PET-OMAD-S (machine-learned potential) run on TiNi2Sn in Fm-3m, at 4 GPa finished: volume = 13.4 Å³ per atom [measured: TiNi2Sn (Fm-3m) at ambient pressure: volume 14.11 Å³/atom (diffraction)]
r²SCAN run on wurtzite Si0.5Ge0.5 in P6_3mc finished: formation energy = 0.03 eV per atom
r²SCAN run on SnSi5 in I-4m2, -1.5% biaxial strain in the (001) plane finished: volume = 21.8 Å³ per atom
SCAN run on potassium tantalate in Pm-3m, (001)-plane biaxial strain: -1.2% (remark: doubtful) finished: hole mass (harmonic mean over directions) = 1.456 m_e
LDA run on zinc-blende silicon carbide, (001)-plane biaxial strain: -2.4% finished: calculated band gap = 1.06 eV [measured: unstrained SiC (beta, F-43m): band gap 2.4 eV]
MACE-MPA-0 (machine-learned potential) run on intermetallic NbRuNiAl in P4mm finished: elastic constant C44 = 69.51 GPa, Poisson's ratio (Hill average) = 0.362, longitudinal speed of sound in a polycrystal = 5.783 km/s, transverse speed of sound in a polycrystal = 2.690 km/s, elastic Debye temperature = 371.6 K
PBEsol run on WHfC2 (tungsten hafnium carbide) in P-6m2 finished: volume = 11.4 Å³ per atom
PBEsol run on cubic tantalum carbide, (001) plane strained biaxially by +1.6%, remaining dimensions unchanged finished: mean distance to the nearest neighbour = 2.220 Å, shortest distance from C to its first shell of neighbours = 2.220 Å, longest distance from C to its first shell of neighbours = 2.255 Å
GFN1-xTB (tight binding) run on ordered Al0.75Ga0.25As in P-43m finished: volume = 22.2 Å³ per atom
PBEsol run on Al4SbAs3 in P-43m finished: formation energy = -0.33 eV per atom
PET-MAD-S 1.6 (machine-learned potential) run on ZrWN (zirconium tungsten nitride) in P4/nmm finished: elastic constant C44 = 64.57 GPa, Poisson's ratio (Hill average) = 0.324, longitudinal speed of sound in a polycrystal = 4.910 km/s, transverse speed of sound in a polycrystal = 2.506 km/s, elastic Debye temperature = 345.6 K
optB86b-vdW run on B2 IrAl in Pm-3m, (001)-plane biaxial strain: -0.5% (remark: doubtful) finished: density of states within about 0.2 eV of the Fermi level = 0.261 states/eV per atom, mean Fermi velocity = 3.733 10⁵ m/s
LDA run on zinc-blende BeSe in F-43m, at 12 GPa finished: bulk modulus = 128 GPa [measured: BeSe (zinc blende (B3), F-43m) at ambient pressure: bulk modulus 92.2 GPa (powder, 300 K)]
PBEsol run on fluorite-type CoSi2 in Fm-3m, +1.5% uniaxial strain along [001] finished: lowest optical phonon at the zone centre (negative if imaginary) = 324.6 cm⁻¹, resistivity from phonons at 300 K (in the basal plane) = 9.430 μΩ cm, resistivity from phonons at 300 K (along c) = 8.998 μΩ cm, electron-phonon coupling constant λ = 0.383, electrons' mean free path at 300 K = 10.62 nm [measured: unstrained CoSi2 (fluorite, Fm-3m): resistivity 15 μΩ cm (298 K, approximate)]
LAK run on CaCd3O4 (calcium cadmium oxide) in Pm-3m (remark: doubtful: it includes the strain energy of another functional's geometry) finished: energy of mixing from CdO and CaO in the Fm-3m structure = -12.05 meV/atom
r²SCAN run on α-germanium telluride in R3m, (0001)-plane biaxial strain: +2% finished: volume = 28.5 Å³ per atom [measured: unstrained GeTe (Fm-3m): volume 27.27 Å³/atom (diffraction)]